Simulation summary

optB88-vdW run on InGa2AlSe6 (R3), -3% uniaxial strain along [0001] finished: energy relative to the unstrained structure = 5.506 meV per atom, uniaxial normal stress (compression negative) = -2.480 GPa
LDA run on gold tungsten sulfide Au2WS4 (C2/m) (remark: doubtful: it includes the strain energy of another functional's geometry) finished: ΔE vs. P-42m order = 93.77 meV per atom
GFN1-xTB (tight binding) run on ordered Sn0.2Si0.8C (R3m), under biaxial strain of +1.5% in the (10-10) plane finished: hole conductivity effective mass (directional harmonic mean) = 1.130 m_e, energy relative to the unstrained structure = 6.969 meV per atom, direction-averaged in-plane stress σip (positive for tension) = 6.242 GPa
PBE run on NbWTe4, sheet, +1% biaxial strain in its plane (remark: doubtful: the average over energy may be far from the value at the Fermi level itself, and can even change the other way) finished: electronic density of states near the Fermi level (within about 0.2 eV) = 0.677 states/eV per atom
HSE06@PBE run on yttrium gallium aluminum nitride YGaAl2N4 (Cm) finished: theoretical energy band gap = 3.37 eV
MACE-MPA-0+D3(BJ) (machine-learned potential) run on scandium indium gallium oxide Sc2InGaO6 (P-3m1), under biaxial strain of +0.8% in the (0001) plane finished: cell volume per atom = 12.5 Å³/atom
r2SCAN run on C3GePb3Sn (Pmm2) finished: cell volume per atom = 20.7 Å³/atom
LDA (VWN) run on rock salt nickel(II) oxide, under biaxial strain of -0.75% in the (001) plane (remark: not the ground state) finished: magnetic moment per atom = 0.00 Bohr magnetons per atom
CHGNet 0.3.0 (machine-learned potential) run on WC-type niobium nitride finished: C44 = 67.14 GPa, Voigt-Reuss-Hill Poisson ratio ν_VRH = 0.418, longitudinal wave velocity of the polycrystalline aggregate = 7.314 km s⁻¹, isotropic aggregate VS = 2.740 km s⁻¹, elastic-constant Debye temperature TD = 414.8 K; vs measured: NbN (hexagonal epsilon-NbN, P63/mmc): Poisson's ratio 0.272 (ceramic, 300 K, ultrasonic interferometry), longitudinal speed of sound 8.77 km/s (ceramic, 300 K, ultrasonic interferometry), transverse speed of sound 4.91 km/s (ceramic, 300 K, ultrasonic interferometry), Debye temperature 738 K (ceramic, 300 K, from elastic constants, ultrasonic interferometry)
PBEsol run on Al2CNTi4 (P-3m1), uniaxial strain ε = -1% along [1-100] finished: unit cell dimension a = 2.983 Å, length of lattice vector c = 13.60 Å, density = 4.277 g/cm³, mean nearest-neighbour distance = 2.257 Å, shortest bond length from Ti to its first coordination sphere = 2.062 Å, largest Ti–ligand distance in the first coordination shell = 2.081 Å; vs measured: unstrained Ti2AlC0.5N0.5 (alloy, 211 MAX phase, P63/mmc): density 4.2 g/cm³
PBE run on ordered Sc0.8Al0.2N (I4/mmm), pressure: 10 GPa finished: cell volume per atom = 10.5 Å³/atom
PBE+D3(BJ) run on SSeZr (P3m1) finished: theoretical minimum direct energy gap = 1.208 eV